{"formula": "CsLiSn2", "sg": "P63/mmc", "xc": "r2SCAN+rVV10", "calculated direct band gap [eV]": 0.61}
{"formula": "YZnAsO", "sg": "P4/nmm", "experiment": "band gap 1.9 eV (optical)", "xc": "HSE06", "calculated direct band gap [eV]": 1.81, "calculated band gap in the presence of spin-orbit coupling [eV]": 1.71, "mass per unit volume [g/cm3]": 5.89, "energy relative to competing phases [meV/atom]": -16}